Simulation summary

According to PBEsol, NbW (space group P4/mmm) has an average DOS within approximately ±0.4 eV of the Fermi level of 0.680 states/eV per atom and an energy relative to the Fd-3m ordering of 17.68 meV per atom. At the HSE06 level, Ca2Ag7AuP4 (space group Pm, #6) shows an average DOS within approximately ±0.4 eV of the Fermi level of 0.102 states/eV per atom. According to r2SCAN, Fe5NiPt6 (space group Immm, #71) (remark: not the ground state) has an average DOS within approximately ±0.4 eV of the Fermi level of 0.573 states/eV per atom, an electron spin polarization in an energy window around E_F of -51.09 % and a largest atomic spin magnetic moment of 3.405 Bohr magnetons. According to PBEsol, AgSn2Se3 (space group C2/m, #12) (Immm order) has an average DOS within approximately ±0.4 eV of the Fermi level of 0.309 states/eV per atom. At the PBEsol level, Ta4V6GeSi (space group P-3m1) (+1% biaxial strain in the (0001) plane) shows an average DOS within approximately ±0.4 eV of the Fermi level of 1.067 states/eV per atom, an E(ε) − E(0) of 3.048 meV per atom and an average in-plane stress (σ_xx + σ_yy)/2 (tensile > 0) of 3.135 GPa. According to rev-vdW-DF2, B27 FeB has an average DOS within approximately ±0.4 eV of the Fermi level of 0.822 states/eV per atom, an electron spin polarization in an energy window around E_F of -65.86 % and a largest atomic spin magnetic moment of 1.164 Bohr magnetons. Experiment gives it an ordered moment of 1.1 μB (for Fe, 4 K, magnetisation). At the PBEsol level, Ni4AgSe8 (space group F-43m, #216) (+2.4% uniaxial strain along [111]) shows an average DOS within approximately ±0.4 eV of the Fermi level of 0.589 states/eV per atom, an E(ε) − E(0) of 1.922 meV per atom and a uniaxial stress (tension positive) of 1.272 GPa. According to r2SCAN, GeSi12C (space group R3m, #160) (+1.5% biaxial strain in the (0001) plane, other dimensions held) has an average DOS within approximately ±0.4 eV of the Fermi level of 0.043 states/eV per atom, an E(ε) − E(0) of 6.286 meV per atom and an average in-plane stress (σ_xx + σ_yy)/2 (tensile > 0) of 3.460 GPa. At the GFN1-xTB (tight binding) level, W3TaS6Se2 (space group P3m1) shows an average DOS within approximately ±0.4 eV of the Fermi level of 0.321 states/eV per atom. At the PBEsol level, PtPd2Cu9 (space group P4/mmm, #123) (-1% uniaxial strain along [100]) shows an average DOS within approximately ±0.4 eV of the Fermi level of 0.431 states/eV per atom, an E(ε) − E(0) of 0.366 meV per atom and a uniaxial stress (tension positive) of -0.922 GPa. According to HSE06, In2B4P3Sb3 (space group P3m1) has an average DOS within approximately ±0.4 eV of the Fermi level of 0.136 states/eV per atom. According to r2SCAN, ordered Fe6GaSi0.5Ge0.5 (space group I4/mmm, #139) (no spin) has an average DOS within approximately ±0.4 eV of the Fermi level of 1.740 states/eV per atom. According to MVS, MgCr5Se8 (space group F-43m) has an average DOS within approximately ±0.4 eV of the Fermi level of 0.290 states/eV per atom, an electron spin polarization in an energy window around E_F of 99.96 % and a largest atomic spin magnetic moment of 3.722 Bohr magnetons. According to SCAN+rVV10, Ge2Si11C (space group Imm2, #44) (+2.4% biaxial strain in the (100) plane) has an average DOS within approximately ±0.4 eV of the Fermi level of 0.046 states/eV per atom. According to PBEsol, NpSi3 (space group P4/mmm) has an average DOS within approximately ±0.4 eV of the Fermi level of 1.141 states/eV per atom and a largest atomic spin magnetic moment of 2.251 Bohr magnetons. At the LAK level, ordered SrNi2Mg1.5Zn1.5 (space group Cmmm, #65) shows an average DOS within approximately ±0.4 eV of the Fermi level of 0.481 states/eV per atom. According to r2SCAN, La6ZnCuAl6Si4 (space group P-62m, #189) has an average DOS within approximately ±0.4 eV of the Fermi level of 0.408 states/eV per atom. At the r2SCAN level, WRu6Ti5 (space group Cmmm, #65) shows an average DOS within approximately ±0.4 eV of the Fermi level of 0.674 states/eV per atom, a G_VRH of 115.8 GPa, a Hill-averaged Young's modulus of 300.1 GPa, a Poisson's ratio from the Hill-averaged bulk and shear moduli of 0.295, a v_L (polycrystal) of 6.364 km s⁻¹ and a polycrystalline shear wave velocity of 3.430 km s⁻¹. At the BEEF-vdW level, Ta4MoSSe9 (space group R3m, #160) (-1.2% biaxial strain in the (0001) plane) shows an average DOS within approximately ±0.4 eV of the Fermi level of 0.527 states/eV per atom. According to r2SCAN+rVV10, Cu3AuAg2Zn8 (space group Pm, #6) (remark: doubtful: the cell's symmetry or starting geometry may have kept it from a lower structure) has an average DOS within approximately ±0.4 eV of the Fermi level of 0.232 states/eV per atom. At the PBEsol+SOC level, Ni2GeS4 (space group Fd-3m, #227) shows an average DOS within approximately ±0.4 eV of the Fermi level of 0.683 states/eV per atom. According to rev-vdW-DF2, MnTe2 (space group Fd-3m, #227) has an average DOS within approximately ±0.4 eV of the Fermi level of 0.637 states/eV per atom, a largest atomic spin magnetic moment of 2.968 Bohr magnetons and a relative energy E_rel (reference: R-3m structure) of 1.95 meV per atom. As measured, MnTe2 (pyrite, Pa-3) has an ordered moment of 5 μB (for Mn). According to r2SCAN, ZrMoSn2S8 (space group C2/m, #12) (+1.2% uniaxial strain along [100]) has an average DOS within approximately ±0.4 eV of the Fermi level of 0.434 states/eV per atom, an E(ε) − E(0) of 0.699 meV per atom and a uniaxial stress (tension positive) of 0.905 GPa. At the mTASK level, CoNiSi (space group Pnma, #62) (at 5 GPa) shows an average DOS within approximately ±0.4 eV of the Fermi level of 0.708 states/eV per atom. According to SOGGA11, In4Pd6SnPb (space group C2/m) has an average DOS within approximately ±0.4 eV of the Fermi level of 0.304 states/eV per atom. According to PBEsol, W2O5 (space group C2/c, #15) (-1% biaxial strain in the (001) plane) has an average DOS within approximately ±0.4 eV of the Fermi level of 0.297 states/eV per atom, an E(ε) − E(0) of 2.769 meV per atom and an average in-plane stress (σ_xx + σ_yy)/2 (tensile > 0) of -3.511 GPa. At the LDA (VWN) level, Ni5Si (space group Cmmm, #65) (spins ferromagnetic) shows an average DOS within approximately ±0.4 eV of the Fermi level of 1.219 states/eV per atom and a largest atomic spin magnetic moment of 0.000 Bohr magnetons. At the vdW-DF3-opt1 level, PdPt3Si4 (space group P-1, #2) (-4.5% uniaxial strain along [100], other dimensions held) shows an average DOS within approximately ±0.4 eV of the Fermi level of 0.246 states/eV per atom. According to rVV10, HfTa2VS8 (space group P2/m, #10) has an average DOS within approximately ±0.4 eV of the Fermi level of 0.456 states/eV per atom, an electron spin polarization in an energy window around E_F of 34.31 % and a largest atomic spin magnetic moment of 1.466 Bohr magnetons. According to LDA, Pt5Ni (space group P4/mmm, #123) (spins alternating (100) planes) has an average DOS within approximately ±0.4 eV of the Fermi level of 1.572 states/eV per atom, an electron spin polarization in an energy window around E_F of -3.46 % and a largest atomic spin magnetic moment of 0.193 Bohr magnetons. According to vdW-DF, Mn5B2 (space group C2/c) has an average DOS within approximately ±0.4 eV of the Fermi level of 1.054 states/eV per atom, an electron spin polarization in an energy window around E_F of 8.91 % and a largest atomic spin magnetic moment of 1.244 Bohr magnetons. According to SOGGA, ordered CdSnSe1.75Te0.25 (space group Pmm2, #25) (on the lattice of Cd4Zn4Se7Te) has an average DOS within approximately ±0.4 eV of the Fermi level of 0.317 states/eV per atom.